L10 PtFe by PBEsol (remark: without LO-TO splitting) => highest zone-center phonon 240 cm-1
TiCu2Ag2Te4 (I-42m, #121) by vdW-DF-C09 (remark: doubtful: it includes the strain energy of another functional's geometry) => formation energy -0.10 eV/atom
C11b AlCr2, [100] axis strained uniaxially by -2% by SCAN => computed band gap 0.00 eV
NaCeSe2 (R-3m) by PBEsol => formation energy -1.56 eV/atom
β-V2O5 (P21/m), -1.2% biaxial strain in the (001) plane by HSE06+D3(BJ) => lowest optical phonon at the zone centre (negative if imaginary) 96.19 cm⁻¹
GaAlIn4N6 (Pm, #6) by WC (remark: doubtful: it includes the strain energy of another functional's geometry) => formation energy -0.30 eV/atom
Sn2ZrS5Se (P3m1, #156), +1.6% biaxial strain parallel to (0001), zero out-of-plane strain by r2SCAN+D3(BJ) (remark: without LO-TO splitting) => highest zone-center phonon 342 cm-1
wurtzite ZnTe (P63mc), +4.5% uniaxial strain along [0001], other dimensions held by HSE06 => computed smallest direct gap 1.884 eV [expt.: ZnTe (P63mc): band gap = 2.3 eV (nanostructure, micro-photoluminescence of single nanowires at room temperature)]
WHfSi (P4/nmm, #129) by PET-OMat-S (machine-learned potential) => highest zone-centre vibration of the computed cell 363.0 cm⁻¹
In2SSe2 (Imm2, #44) by HSE06 (remark: doubtful) => hole mass (harmonic mean over directions) 1.295 m_e
CoCu7 (Fm-3m) by PBEsol (remark: not the ground state; without LO-TO splitting) => highest zone-center phonon 275 cm-1
Zr2SiAsTe2 (P-4m2, #115), +1.5% biaxial strain parallel to (001) by r2SCAN+rVV10 => density of states within about 0.2 eV of the Fermi level 0.225 states/eV per atom, energy relative to the unstrained cell 5.523 meV/atom, mean in-plane stress, positive in tension 2.528 GPa
ScW (P4/nmm), on the lattice of TiW by r²SCAN => resistivity at 300 K 14.3 μΩ cm
AlInSc2N4 (Cmmm, #65), -1% biaxial strain parallel to (100) by PBEsol on HSE06 bands with spin–orbit coupling => electron mobility at 300 K (mean over directions) 310.5 cm²/(V s), electron mobility at 300 K (normal to the strained plane) 455.1 cm²/(V s), hole mobility at 300 K (mean over directions) 259.2 cm²/(V s), hole mobility at 300 K (in the strained plane, on average) 284.0 cm²/(V s), hole mobility at 300 K (normal to the strained plane) 209.7 cm²/(V s)
Rb2CsAs (Fm-3m, #225) by r²SCAN => formation energy -0.40 eV/atom
MoNbN (P4/nmm, #129), -2% biaxial strain parallel to (001) by r2SCAN+rVV10 => computed band gap 0.00 eV
Cd2Pt4Y3Ca (C2, #5) by GAM => formation energy -0.61 eV/atom
W2O2Cl3F3 (Pm, #6) by rVV10 => computed band gap 0.00 eV
Ta4N3 (I4/mmm), +1.6% uniaxial strain along [001] by HSE06 => lowest optical phonon at the zone centre (negative if imaginary) 60.24 cm⁻¹
Mo2ZrO8 (C2/m, #12), shear strain of +3.38% between the [100] and [010] directions by r2SCAN+D3(BJ) => mean distance to the nearest neighbour 1.785 Å, shortest distance from Mo to its first shell of neighbours 1.710 Å, longest distance from Mo to its first shell of neighbours 1.794 Å
NOIF4 (I4cm), at 3 GPa by vdW-DF-cx (remark: without LO-TO splitting) => highest zone-center phonon 2050 cm-1
GeAl2O4 (Ama2) by MACE-MPA-0 (machine-learned potential) => elastic Debye temperature 438.7 K
MgNiSc (P-62m, #189) by r²SCAN => density of states within about 0.2 eV of the Fermi level 0.824 states/eV per atom
Cu2TaMg (Fm-3m, #225) by PBEsol (remark: without LO-TO splitting) => highest zone-center phonon 302 cm-1